LDA gives ordered W0.5Mo0.5N in Pmm2 ((010) plane strained biaxially by +1%) a lattice constant a of 2.857 Å, a b-axis length of 2.812 Å, a length of lattice vector c of 4.959 Å, a D_calc of 12.83 g/cm^3, an average distance from each atom to its closest neighbor of 2.155 Å and a minimum first-shell coordination distance d_min of N of 2.142 Å.
PBEsol predicts that MgScSe2I in I-4m2 has a m_e* of 0.59 m_e.
LDA gives ordered PbS0.5Se0.5 in Pmm2 (remark: doubtful: the gap is so narrow that the bands may be crossed or inverted) a calculated bandgap energy of 0.07 eV. Experiment gives PbS0.5Se0.5 (alloy, Fm-3m) a band gap of 0.33 eV (300 K).
PBEsol predicts that T2-Mo5B2Si has a lattice constant a of 6.001 Å, a length of lattice vector c of 11.03 Å, a D_calc of 8.854 g/cm^3 and an average distance from each atom to its closest neighbor of 2.291 Å. Experimentally, it has a = 6.027, c = 11.067 Å and a density of 8.8 g/cm³ (T2, tetragonal D8).
PBEsol gives GdScTe2 in R-3m (-0.8% uniaxial strain along [1-100]) a mean Fermi velocity ⟨v_F⟩ of 2.993 10⁵ m/s, a largest local spin magnetic moment μ_spin of 6.678 Bohr magnetons, an E_strained − E_unstrained of 0.214 meV atom⁻¹ and a stress along the uniaxial loading direction (positive for tension) of -0.325 GPa.
r2SCAN gives CrOsO6 in P4/mbm (remark: doubtful) a minimum first-shell coordination distance d_min of O of 1.817 Å and a longest O–neighbour distance in the first coordination sphere of 1.867 Å.
SevenNet-0 (machine-learned potential) predicts that ordered MgTe0.25Se0.75 in R3m has an average volume per atom of 28.6 A^3/atom.
MS2 gives YScSi2O7 in C2 (remark: doubtful: it includes the strain energy of another functional's geometry) a heat of formation of -3.38 eV/atom.
PBEsol gives BaCo2CN in Fmmm ((001) biaxial strain, ε_∥ = +3%, ε_⊥ = 0) an average distance from each atom to its closest neighbor of 2.108 Å, a minimum first-shell coordination distance d_min of Ba of 3.246 Å and a longest Ba–neighbour distance in the first coordination sphere of 3.333 Å.
r2SCAN predicts that Na4SeSO8 in F222 (uniaxial [100] strain of -2.4%) has a calculated minimum direct band gap of 4.740 eV.
PBEsol gives ZnO in F-43m a calculated minimum direct band gap of 0.617 eV. Measurements on it find a band gap of 3.27 eV (zinc blende).
PBEsol predicts that Ag3Cu4Al3 in P3m1 (+3% biaxial strain in the (0001) plane) has an average volume per atom of 14.7 A^3/atom.
PBE predicts that SnO in C2/m has an average volume per atom of 19.5 A^3/atom. In the lab, SnO (P4/nmm) shows a volume of 17.46 Å³/atom (diffraction).
PBEsol+D3(BJ) gives γ-CuI in F-43m (remark: doubtful) a K_0 of 74 GPa. As measured, CuI (F-43m) has a bulk modulus of 36.6 GPa (powder, high-pressure neutron diffraction).
PBEsol predicts that InSbS4 in Cmmm has a lowest zone-center optical phonon frequency (negative if imaginary) of -89.79 cm-1.
PET-MAD-S 1.6 (machine-learned potential) predicts that NbBi in I4_1md ((001) biaxial strain, ε_∥ = +1.6%, ε_⊥ = 0) has a lowest zone-center optical phonon frequency (negative if imaginary) of 90.79 cm-1.
PBEsol predicts that TiSiC2 in P3m1 ((11-20) plane strained biaxially by -1%) has a relative change in the (11-20) interplanar spacing of 0.749 %.
EAM (force field) predicts that Ni3Fe in I4/mmm ((001) plane strained biaxially by +2.4%) has an average volume per atom of 10.6 A^3/atom. Measurements on unstrained Ni3Fe (Pm-3m) find a volume of 11.14 Å³/atom (diffraction).
SevenNet-l3i5 (machine-learned potential) gives CaH12O6Br2 in P321 a heat of formation of -1.19 eV/atom. When CaH12O6Br2 (P321) is measured, the formation enthalpy is -2503 kJ/mol (trigonal).
PBEsol gives Si2N2O in Cmc21 (at 10 GPa) a hole conductivity effective mass (directional harmonic mean) of 1.429 m_e.
PBE gives LiPbSi in P6_3/mmc an average volume per atom of 21.9 A^3/atom.
PET-MAD-S 1.6 (machine-learned potential) predicts that TaNbCN in P3m1 has an average volume per atom of 10.9 A^3/atom.
LDA gives TiSiO4 in Cmmm a longest Si–neighbour distance in the first coordination sphere of 1.799 Å.
r2SCAN+rVV10 predicts that Sc3TiN4 in Pm-3m (remark: doubtful: it includes the strain energy of another functional's geometry) has a heat of formation of -2.21 eV/atom.
PBEsol gives CoNiGeSi in P2_1 ((001) plane strained biaxially by -1%) an average volume per atom of 11.4 A^3/atom.
LDA gives CaAl2 in I4/mmm a heat of formation of -0.17 eV/atom. When CaAl2 (Fd-3m) is measured, the formation enthalpy is -100 kJ/mol.
PBEsol predicts that Nb7Ni6 in R-3m has a N(E) within ~0.4 eV of E_F of 1.001 states/eV per atom.
PBEsol gives Nb2O2F3 in C2/c (+3% biaxial strain in the (001) plane) a relative change in the (001) interplanar spacing of -2.997 %.
PBE gives CoNiSi4 in P4/mmm ((001) plane strained biaxially by -3.6%) a lattice constant a of 3.664 Å, a length of lattice vector c of 5.641 Å, a D_calc of 5.042 g/cm^3, an average distance from each atom to its closest neighbor of 2.300 Å, a minimum first-shell coordination distance d_min of Si of 2.294 Å and a longest Si–neighbour distance in the first coordination sphere of 2.879 Å.
PBE+U predicts that Fe2BiAsO6 in Cmc2_1 has an average volume per atom of 13.9 A^3/atom.
r2SCAN+rVV10 predicts that ordered Zr0.5Ti0.5Ge in Pmma has a N(E) within ~0.4 eV of E_F of 0.464 states/eV per atom.
LDA gives Sr2IrPdO6 in I4/m (lattice parameters set to Sr2IrNiO6 values) a calculated bandgap energy of 0.00 eV.